First-principles data

We ran r2SCAN+rVV10 on triclinic C$_{17}$H$_{17}$NO$_5$ (P$\bar{1}$) and found that its cell volume per atom is 9 Å³/atom.
We ran r2SCAN+U on orthorhombic CuZnF$_4$ (Cmmm) and found that its cell volume per atom is 11 Å³/atom.
We ran r2SCAN on Cm3Ta2N6 (I4/mmm) and found that its cell volume per atom is 14 Å³/atom.
We ran r2SCAN on orthorhombic Mg$_4$NiIn (Immm) and found that its cell volume per atom is 20 Å³/atom.
When C7H15NO10Zn (P-1) is calculated with r2SCAN+rVV10, the cell volume per atom is 8 Å³/atom.
When tetragonal MgPdAs (P4/nmm) is calculated with r2SCAN, the cell volume per atom is 18 Å³/atom.
We ran r2SCAN on BaRhInSn (R3m) and found that its cell volume per atom is 28 Å³/atom.
We ran r2SCAN on orthorhombic BaSrPtAg (Amm2) and found that its cell volume per atom is 30 Å³/atom.
When orthorhombic RaZnS$_2$ (Cmcm) is calculated with r2SCAN+rVV10, the cell volume per atom is 26 Å³/atom.
When Ca2La2CuTi3O12 (P4/mmm) is calculated with r2SCAN, the cell volume per atom is 12 Å³/atom.
We ran r2SCAN+U on rhombohedral LiMoO$_2$ (R$\bar{3}$m) and found that its cell volume per atom is 10 Å³/atom.
When rhombohedral Cs$_4$Ce$_3$ThTe$_8$ (R$\bar{3}$m) is calculated with r2SCAN+rVV10, the cell volume per atom is 42 Å³/atom.
When CaMo6Se8 (R-3) is calculated with r2SCAN, the cell volume per atom is 21 Å³/atom.
We ran r2SCAN+rVV10 on triclinic C$_{12}$H$_7$ClFN$_3$ (P$\bar{1}$) and found that its cell volume per atom is 10 Å³/atom. In the lab, C12H7ClFN3 (P-1) shows a volume of 11.15 Å³/atom (293 K, diffraction).
When monoclinic AgPO$_3$ (P2$_1$/c) is calculated with r2SCAN, the cell volume per atom is 13 Å³/atom. Experiment gives it a volume of 13.11 Å³/atom (diffraction).
We ran r2SCAN+rVV10 on AgIn3Bi2 (Cmcm) and found that its cell volume per atom is 27 Å³/atom.
When monoclinic SrLaAgSe$_3$ (P2$_1$/m) is calculated with r2SCAN+rVV10, the cell volume per atom is 28 Å³/atom.
We ran r2SCAN on pyrochlore Pm$_2$Hf$_2$O$_7$ and found that its cell volume per atom is 14 Å³/atom.
When K2CuCdF6 (Cmmm) is calculated with r2SCAN+U, the cell volume per atom is 15 Å³/atom.
We ran r2SCAN+rVV10 on LiTl3Se2 (C2/m) and found that its cell volume per atom is 29 Å³/atom.
We ran r2SCAN+rVV10 on orthorhombic Y$_5$Bi$_3$ (Pnma) and found that its cell volume per atom is 29 Å³/atom. Experimentally, it has a volume of 28.87 Å³/atom (diffraction).
When tetragonal Au$_5$InGe (P4/mmm) is calculated with r2SCAN, the cell volume per atom is 19 Å³/atom.
When Pd2CuAg (R3m) is calculated with r2SCAN, the cell volume per atom is 15 Å³/atom.
We ran r2SCAN on HfZr3N4 (Pm-3m) and found that its cell volume per atom is 12 Å³/atom.
When tetragonal WFePt$_4$ (P4/mmm) is calculated with r2SCAN, the cell volume per atom is 15 Å³/atom.
We ran r2SCAN on monoclinic PdPaS$_3$ (P2$_1$/c) and found that its cell volume per atom is 22 Å³/atom.
When tetragonal Sc$_2$PtAg (P4/mmm) is calculated with r2SCAN, the cell volume per atom is 19 Å³/atom.
When tetragonal RaCuCmO$_2$(BO$_3$) (P4bm) is calculated with r2SCAN+U, the cell volume per atom is 13 Å³/atom.
When orthorhombic Y$_3$Ga$_3$Ge$_2$ (Cmcm) is calculated with r2SCAN, the cell volume per atom is 22 Å³/atom.
We ran r2SCAN on orthorhombic Sc$_3$Zn$_9$Ga$_2$ (Immm) and found that its cell volume per atom is 16 Å³/atom.
We ran r2SCAN+rVV10 on monoclinic K$_3$BS$_3$ (P2$_1$/c) and found that its cell volume per atom is 25 Å³/atom. When it is measured, the volume is 25.76 Å³/atom (diffraction).
We ran r2SCAN+U on La3AgMn4O12 (P2) and found that its cell volume per atom is 11 Å³/atom.